PBEsol gives Si4Ge3Sn (Pmm2) (+4.5% biaxial strain in the (010) plane) (remark: without LO-TO splitting) a highest-frequency Γ mode without LO–TO splitting of 371 1/cm.

PBEsol gives calcium lanthanum manganese arsenide (CaLaMn4As4) (#123) an E_f of -0.6 eV per atom.

HSE06 predicts that Se3TeTiZr (#8) (-2% biaxial strain in the (100) plane) has a calculated band gap Eg of 0.0 eV.

PBEsol gives manganese nickel nitride (Mn7NiN2) (#123) (on the lattice of Mn7PdN2) (remark: doubtful) a calculated band gap Eg of 0.0 eV.

HSE06 predicts that lanthanum ferrite (LaFeO3) (#74) has a calculated Eg^dir of 3.675 eV and a maximum atom-resolved spin moment of 4.089 Bohr magnetons. As measured, LaFeO3 (orthorhombic perovskite, Pnma) has an ordered moment of 3.9 μB (for Fe).

HSE06 gives orthorhombic Al6Mn (-0.75% uniaxial strain along [001]) a density of states within about 0.4 eV of the Fermi energy of 0.215 states/eV per atom, a strain energy per atom of 0.389 meV/atom and a uniaxial stress (tension positive) of -1.209 GPa.

vdW-DF2 predicts that O6PPtTl (#149) (on the lattice of TlPtAsO6) has a calculated band gap Eg of 0.0 eV.

r²SCAN gives Al3B2As4Sb (Cm) an E_f of -0.2 eV per atom.

r²SCAN gives FeRh4ZnPb2 (P4/mmm) (remark: without LO-TO splitting) a highest-frequency Γ mode without LO–TO splitting of 199 1/cm.

vdW-DF3-opt2 predicts that B3InN3P (#38) (at 6 GPa) has a density of states within about 0.2 eV of the Fermi energy of 0.323 states/eV per atom.

PBEsol predicts that fluorite hafnium oxide has a mean atomic volume of 11 Å3/atom. Experiment gives it a volume of 11.15 Å³/atom (diffraction).

rev-vdW-DF2 predicts that S2Se2TiW (#156) has a density of states within about 0.2 eV of the Fermi energy of 0.324 states/eV per atom.

r²SCAN gives Hf4NbWN6 (Amm2) an E_f of -1.5 eV per atom.

HSE12s gives Ir3Co (I4/mmm) (-1% uniaxial strain along [001]) a net magnetization of 0.7 μB/atom.

PET-OMat-S (machine-learned potential) gives Cs2RbTaOF5 (I4mm) (remark: without LO-TO splitting) a highest-frequency Γ mode without LO–TO splitting of 814 1/cm.

r²SCAN predicts that Y4Ag2InGa (R-3m) has an E_f of -0.5 eV per atom.

HSE06 gives RuCo2NiPtAl5 (Amm2) an E_f of -0.7 eV per atom.

MACE-MPA-0 (machine-learned potential) predicts that intermetallic Co2PtAl4 (#44) has a mean atomic volume of 14 Å3/atom.

PET-OMat-S (machine-learned potential) gives AlIn2P2Sb (#164) a bulk modulus of 67 GPa.

LDA gives hexagonal zinc telluride (#186) (-1% uniaxial strain along [11-20]) an electron band mass of 0.08 m_e. As measured, unstrained ZnTe (F-43m) has an electron mass of 0.13 m_e.

PBEsol gives Al3BGaP5 (#8) (-1% uniaxial strain along [001]) a mean atomic volume of 18 Å3/atom.

PBEsol gives As3CuO8 (#12) (remark: without LO-TO splitting) a highest-frequency Γ mode without LO–TO splitting of 886 1/cm.

PBEsol gives hafnium zirconium chromium carbide (HfZr2CrC4) (#12) a mean atomic volume of 12 Å3/atom.

r²SCAN gives KSScSe (#160) a hole conductivity effective mass (directional harmonic mean) of 0.473 m_e, a polycrystalline shear modulus in the Voigt-Reuss-Hill approximation of 31.67 GPa, an E_Hill of 78.24 GPa, a C11 of 97.49 GPa and a C12 of 27.22 GPa.

PBEsol gives AlAsIn4P4 (#160) (+2% biaxial strain in the (11-20) plane, other dimensions held) a strain energy per atom of 9.488 meV/atom and an avg. in-plane stress (+ = tension) of 2.952 GPa.

r²SCAN gives calcium lithium platinum germanide (Ca2LiPt4Ge3) (#115) an E_f of -0.9 eV per atom.

r2SCAN+D3(BJ) predicts that C7H8O2Te (#2) has an electron band mass of 2.28 m_e.

r²SCAN gives Ag2CdGeSSe3 (#1) a hole conductivity effective mass (directional harmonic mean) of 0.245 m_e and an E − E(Cm ordering) of 1.112 meV/atom.

r²SCAN gives WFe3Ni4 (I4/mmm) (at 8 GPa) a calculated band gap Eg of 0.0 eV.

LDA gives ordered InAs0.875Sb0.125 (#115) (+3.6% biaxial strain in the (001) plane) a calculated band gap Eg of 0.0 eV.

LDA (VWN) gives intermetallic Mg2GdCu (#139) a calculated band gap Eg of 0.0 eV.

AM05 predicts that intermetallic Ru2FeNiAl4 (#99) (remark: doubtful: it includes the strain energy of another functional's geometry) has an E_f of -0.6 eV per atom.